Calculated properties

NaSrP (P-62m), +0.5% biaxial strain in the (0001) plane by PET-MAD-S 1.6 (machine-learned potential) → average volume per atom 25.5 Å³/atom
N₂VW (Pmm2), uniaxially strained by -0.8% along [001] by r²SCAN → average volume per atom 9.4 Å³/atom
CsI (P63/mmc), at 1 GPa by PET-MAD-S 1.6 (machine-learned potential) → average volume per atom 53.3 Å³/atom [measured: CsI (Pm-3m) at ambient pressure: volume = 47.62 Å³/atom (diffraction)]
InGaAs2 (Fdd2) by MACE-MPA-0 (machine-learned potential) → average volume per atom 26.7 Å³/atom
C₂TaW (C2/m), -1.5% isotropic strain within the (001) plane by MACE-MPA-0 (machine-learned potential) → average volume per atom 10.7 Å³/atom
ZrTiO4 (I-4m2) by MACE-MPA-0 (machine-learned potential) → average volume per atom 13.4 Å³/atom
B₂CoRu (I-4m2) by PET-OMat-S (machine-learned potential) → average volume per atom 8.9 Å³/atom
Os (P6₃/mmc), +2.25% isotropic strain within the (0001) plane by GGA-PBEsol → average volume per atom 14.4 Å³/atom [measured: unstrained Os (P63/mmc): volume = 13.98 Å³/atom (diffraction)]
GeSiV (Fdd2), uniaxially strained by -0.75% along [100] by PET-OMat-S (machine-learned potential) → average volume per atom 13.7 Å³/atom
C₇Mo₆W (P-6m2), +1.6% isotropic strain within the (11-20) plane by GGA-PBEsol → average volume per atom 10.4 Å³/atom
AlB₅N₃P₃ (C2) by GFN1-xTB (tight binding) → average volume per atom 14.8 Å³/atom
Mg2Zn2SeTe3 (Fmm2), -1.5% uniaxial strain along [100] by r²SCAN → average volume per atom 29.1 Å³/atom
ordered Sn₀.₅Ge₀.₅ (P6₃mc) by GFN1-xTB (tight binding) → average volume per atom 28.3 Å³/atom
rhombohedral KNbO₃ (R3m), R3c symmetry prior to optimization by MACE-MPA-0 (machine-learned potential) → average volume per atom 13.7 Å³/atom [measured: KNbO3 (P4mm): volume = 12.98 Å³/atom (diffraction)]
In₂Ni (Fm-3m) by LAK → average volume per atom 21.0 Å³/atom
Ni₃PdSi₂Sn₂ (Pm), -1.5% isotropic strain within the (001) plane by GGA-PBEsol → average volume per atom 14.9 Å³/atom
CGeSi₄ (Imm2) by GGA-PBEsol → average volume per atom 16.7 Å³/atom
ordered Al₀.₇₅Ga₀.₂₅N (P3m1) by CHGNet 0.3.0 (machine-learned potential) → average volume per atom 10.9 Å³/atom
O₆Sr₂TiZr (I4/m) by rigid-ion Morse (force field) → average volume per atom 13.1 Å³/atom
Ag (Fm-3m) by GGA-PBEsol → average volume per atom 16.6 Å³/atom [measured: volume = 17.06 Å³/atom (diffraction)]
AlTi (P-6m2) by RPBE → average volume per atom 17.1 Å³/atom
AgCl₆Cs₂Y (Fm-3m) by PET-OMat-S (machine-learned potential) → average volume per atom 31.9 Å³/atom
Mg₅PbS₃Se₃ (Cm), 2 GPa by GGA-PBEsol → average volume per atom 24.8 Å³/atom
Al₃AsPSb (P3m1) by LDA → average volume per atom 23.4 Å³/atom